AlN by revPBE => highest Γ-point phonon frequency including LO-TO splitting 872 cm^-1; vs measured: zone-centre LO phonon 912 cm⁻¹ (hexagonal, single crystal, E1, infrared spectroscopy)
In2S5Zn2 [R3m] by HSE06 => V/N 22.3 Å³ per atom; vs measured: volume 22.00 Å³/atom (diffraction)